DFT results

r2SCAN gives substitutional zinc on the palladium site (site 1 of 2) in Pd3Au12In (P4/mmm) (1 of 6 replaced) an energy of substitution of -0.12 eV. r²SCAN+rVV10 predicts that substitutional phosphorus on the nitrogen site (next to 4 Al) in ordered Sc0.4Al0.6N (Imm2) (1 of 25 replaced) (remark: doubtful: it includes the strain energy of another functional's geometry) has an energy of substitution of 3.04 eV. HSE06 predicts that substitutional zinc on the silver site in L21 ScAg2In (1 of 16 replaced) has an energy of substitution of 0.01 eV. LDA gives the (001) surface of TiAl2 (I41/amd) (18.1 Å film) a density of states within about 0.2 eV of the Fermi energy of 0.446 states/eV per atom. r²SCAN+D3(BJ) predicts that Al3InSe4 (Cm) has an average distance d_avg from In to the 4 nearest atoms of 2.633 Å and an average distance d_avg from Al to the 4 nearest atoms of 2.489 Å. BLYP gives a (100) slab of Fe2CoPdNi2 (around 11 Å in thickness, indices relative to the ordered structure's axes, outermost Ni exchanged for Au) a net magnetic moment μ of 1.40 Bohr magnetons per atom. r²SCAN+rVV10 gives Zr2Ni2In (Cmmm) an atomic volume of 17.4 A^3/atom. PBEsol+DMFT predicts that the (110) surface of MnCu2Ga (Fm-3m) (6.2 Å film) has a largest long-lived d-shell local moment in the paramagnetic state of 3.720 μ_B and a max. d-shell μ_inst of 3.818 μ_B. PBEsol gives substitutional arsenic on the sulfur site (site 5 of 8) in ordered Cd0.75Zn0.25S (P3m1) (1 of 24 replaced) (remark: doubtful: the moment doesn't fit the electron count, so bands are partly filled on this k-mesh) a calculated widest band gap in the vicinity of the Fermi level of 0.841 eV and a calculated HOMO-LUMO energy gap ΔE_HL of 0.000 eV. Experimentally, SrAl2O4 (P21) has a volume of 13.71 Å³/atom (diffraction). rigid-ion Morse (force field) predicts that SrAl2O4 (C2) has an atomic volume of 13.3 A^3/atom. DD-r²SCANH gives a neutral I interstitial in TlMnAsI6 (P312) (27-atom cell) a calculated widest band gap in the vicinity of the Fermi level of 1.350 eV, a calculated HOMO-LUMO energy gap ΔE_HL of 1.063 eV, a total spin magnetic moment of the cell of 14 μ_B and a largest on-site spin moment of 4.623 μ_B. HISS gives P substituting for S in RbEuS2 (R-3m) (1 in 14) (remark: doubtful: the run may have ended in a false, metastable or unconverged electronic or spin state) a density of states within about 0.4 eV of the Fermi energy of 0.101 states/eV per atom and a near-E_F spin polarization of 99.93 %. PBEsol+DMFT predicts that ScNbGe (I4/mmm) has a largest long-lived d-shell local moment in the paramagnetic state of 0.106 μ_B, a max. d-shell μ_inst of 1.726 μ_B and a quasi-particle mass in units of the bare band mass of 1.046. PBEsol predicts that substitutional germanium on the silicon site (site 4 of 4) in PtSi4P4 (P1) (1 of 16 replaced) (remark: doubtful: the cell isn't fully relaxed) has an energy of substitution of 0.38 eV. optB88-vdW gives the (100) surface plane of ZrNbSb (Pnma) (d_slab = 11.0 Å) a work function Φ of 3.29 eV. HSE06 gives Ag substituting for Ni in Rh3Ni (Pm-3m) (1 in 8) a density of states within about 0.4 eV of the Fermi energy of 0.688 states/eV per atom, a near-E_F spin polarization of -21.52 % and a largest on-site spin moment of 1.217 μ_B.